DFT (PBE) gives GaAlN2 (R3m) a calculated minimum direct energy gap of 2.523 eV.

PBE+D3(BJ) gives Si2GeO6 (C222) (+1% (100) biaxial strain) a calculated minimum direct energy gap of 4.578 eV.

B3LYP gives fluorite-type silicon(IV) oxide a calculated minimum direct energy gap of 4.035 eV. In the lab, SiO2 (P42/mnm) shows an optical gap of 8.75 eV (single crystal, 290 K, optical absorption threshold).

PBE+D4 gives ZnMgSe2 (Cm) a calculated minimum direct energy gap of 1.709 eV.

HSEsol predicts that NaLiH2 (P4/mmm) (+2% biaxial strain in the (001) plane, other dimensions held) has a calculated minimum direct energy gap of 4.810 eV.

PBE+D3(BJ) gives TiSnS4 (P3m1) (keeping the SnGeS4 lattice) a calculated minimum direct energy gap of 0.590 eV.

PBE0 gives BST 50/50 (P4/mmm) (-0.5% uniaxial deformation along [001]) a calculated minimum direct energy gap of 4.232 eV. In experiments on BaSrTi2O6 (alloy, Pm-3m), the smallest direct gap is 3.96 eV (film, optical transmittance).

HSEsol gives scandium orthoniobate (Cmmm) (sheared by +1.2% between the [100] and [001] axes) a calculated minimum direct energy gap of 3.596 eV. Measurements on ScNbO4 (P2/c) find an optical gap of 4.8 eV (from a fit with excitons, not a Tauc plot, at room temperature, by diffuse reflectance, on a powder).